First-principles data

Q: What does r2SCAN give for W2MoN6 (space group Cmcm)?
A: The density is 10.65 g cm⁻³, the signed distance to the hull of all other phases (positive above) is 80 meV/atom and the cohesive energy per atom is 5.97 eV/atom.

Task: estimate the r2SCAN result for the (10-10) surface of ZrO2 (space group P-62m).
Answer: specific surface energy 0.7 J m-2
As measured, ZrO2 (amorphous) has a mean surface energy of 0.7 J/m² (surface enthalpy, derived from experimental data).

Q: What does r2SCAN+U give for HfV2O5 (space group R-3m)?
A: The density is 6.54 g cm⁻³ and the signed distance to the hull of all other phases (positive above) is 242 meV/atom.

Q: What does r2SCAN give for BeSiO3 (space group C2/m)?
A: The E_f is -2.9 eV/atom.

Q: What does r2SCAN give for Ca2PtGeP4 (space group P1)?
A: The density is 4.68 g cm⁻³ and the signed distance to the hull of all other phases (positive above) is 61 meV/atom.

Q: What does r2SCAN give for ScGaSiO5 (space group Cc)?
A: The magnetic moment is 0.0 μ_B/atom.

Q: What does r2SCAN give for ZnPdScF7 (space group C2221)?
A: The E_f is -2.9 eV/atom.

Q: What does AMSET (on r2SCAN's bands) give for Ba4As2Te (space group Pnma)?
A: The electron mobility in the cell is 18.1 cm²/(V s) and the hole mobility μ_p in the solar cell is 5.1 cm²/(V s).

Task: estimate the r2SCAN result for YGeN2 (space group Pmm2).
Answer: cell volume per atom 14 A^3/atom

Task: estimate the r2SCAN result for the (100) surface of Sr2Ca2NiMnNb2O12 (space group Cc).
Answer: specific surface energy 1.2 J m-2

Task: estimate the HSE06 result for calcium scandate (CaSc2O4) (space group Fd-3m).
Answer: computed smallest direct gap 5.80 eV

Task: estimate the r2SCAN result for Y3InN4 (space group Pm-3m).
Answer: E_f -1.4 eV/atom

Q: What does r2SCAN+rVV10 give for Ba3Mn4Zn4As4Te5 (space group P-4m2)?
A: The cell volume per atom is 26 A^3/atom.

Task: estimate the G0W0@r2SCAN, before the exciton result for TlCaF5 (space group C2/c).
Answer: computed G0W0 band gap without excitonic effects 6.99 eV

Task: estimate the r2SCAN result for manganese ditelluride (MnTe2) (space group Pnnm).
Answer: cell volume per atom 29 A^3/atom
Experimentally, MnTe2 (Pa-3) has a volume of 27.89 Å³/atom (diffraction).

Q: What does r2SCAN+DMFT at 600 K with a fixed double counting give for MnFeAl (space group I4mm) (double counting: fixed, kelvin: 600)?
A: The share of the density of states projected onto magnetic ions at the poorer gap edge in dynamical mean-field theory (0 if there is no gap or a wide band sets it) is 0.00 %.

Task: estimate the r2SCAN result for Ir2MnSn (space group I-4m2).
Answer: E_f -0.1 eV/atom

Q: What does r2SCAN+U give for Cu2NiSiO6 (space group R3)?
A: The bulk modulus B_0 is 214 GPa.

Q: What does r2SCAN+rVV10 give for GeAs2S5 (space group P2/c)?
A: The density is 3.31 g cm⁻³, the signed distance to the hull of all other phases (positive above) is 36 meV/atom and the cohesive energy per atom is 3.42 eV/atom.

Q: What does LAK give for Rb4Al4Si19 (space group R3c)?
A: The magnetic moment is 0.0 μ_B/atom.

Q: What does r2SCAN give for ZnMoN2 (space group R3m)?
A: The magnetic moment is 0.0 μ_B/atom.

Task: estimate the r2SCAN result for Ti4FeCoPd3Sn4 (space group P4_2mc).
Answer: bulk modulus B_0 130 GPa

Q: What does r2SCAN give for Ni6Ir (space group C2) (no spin)?
A: The E_f is 0.1 eV/atom.

Task: estimate the r2SCAN+rVV10 result for Y2RuO5(O2) (space group Pmc21).
Answer: cell volume per atom 13 A^3/atom